First-principles data

trigonal Hf1 S3 Se1 Ta1 (space group P3m1)
functional: r²SCAN+rVV10
electronic DOS in a window of about ±0.2 eV centered on the Fermi energy: 0.394 states/eV per atom

orthorhombic Al1 Ir1 S1 (space group Pmn21)
functional: TASK
conduction-band effective mass: 0.63 m_0

KLa2NbO6 (space group C2/m)
functional: DFT (r2SCAN)
average volume per atom: 15.8 Å³ per atom

rhombohedral ordered Ga0.5Al0.5Sb (space group R3m)
functional: DFT (r2SCAN)
a-axis length: 4.357 Å
cell parameter along the c axis: 21.33 Å
ρ_calc: 4.834 g/cm^3
avg. NN distance r_NN: 2.664 Å
distance from antimony to the closest atom in its first coordination shell: 2.660 Å
maximum first-shell Sb–neighbour separation r_max: 2.677 Å

tetragonal Ag1 Al1 Cd2 Te4 (space group I-42m), (001) biaxial strain, ε = -1.5%
functional: PET-OMAD-S (machine-learned potential)
E_strain: 2.110 meV atom⁻¹
average in-plane stress (tensile positive): -0.711 GPa

B1 RbCl
functional: DFT (PBEsol)
computed direct band gap: 4.893 eV
experiment: band gap 8.29 eV

hexagonal Ga1 Ni1 Ti1 (space group P-62m), (10-10) biaxial strain, ε = -1%
functional: DFT (PBEsol)
remark: without LO-TO splitting
maximum zone-center phonon frequency (no LO-TO splitting): 281 cm^-1

triclinic Ga2 S1 Se1 Te2 Zn1 (space group P1), (100) biaxial strain, ε = -1.6%
functional: DFT (r2SCAN)
softest optical mode frequency at q = 0 (negative if unstable): 67.45 cm^-1
average high-frequency dielectric constant: 7.656
directionally averaged long-wavelength refractive index: 2.767

rhombohedral N4 Ti3 (space group R-3m)
functional: BEEF-vdW
remark: without LO-TO splitting
maximum zone-center phonon frequency (no LO-TO splitting): 680 cm^-1

Mg2HfO4 (space group C2/m), -1.5% biaxial strain in the (100) plane
functional: DFT (r2SCAN)
softest optical mode frequency at q = 0 (negative if unstable): 152.0 cm^-1
average high-frequency dielectric constant: 3.201
directionally averaged long-wavelength refractive index: 1.789

trigonal Pt1 S1 Sn1 Te3 (space group P3m1), -0.5% [11-20] uniaxial strain
functional: SCAN+rVV10
average volume per atom: 25.5 Å³ per atom

monoclinic Ag1 F5 Fr1 (space group C2/m)
functional: DFT (r2SCAN)
formation enthalpy: -1.68 eV atom⁻¹

tetragonal Ag2 As1 Au1 Se4 (space group I-4)
functional: SevenNet-0 (machine-learned potential)
average volume per atom: 26.8 Å³ per atom

orthorhombic Hf1 Ir2 Sc1 (space group Cmmm)
functional: DFT (PBEsol)
formation enthalpy: -0.95 eV atom⁻¹

tetragonal scheelite BiVO4 (space group I41/a)
functional: DFT (PBEsol)
remark: without LO-TO splitting
maximum zone-center phonon frequency (no LO-TO splitting): 809 cm^-1
experiment: BiVO4 (monoclinic scheelite (clinobisvanite), C2/c): highest zone-centre phonon 826 cm⁻¹ (powder, Raman spectroscopy)

SiSn (space group P-6m2), -1% biaxial strain in the (0001) plane
functional: DFT (r2SCAN)
average volume per atom: 26.7 Å³ per atom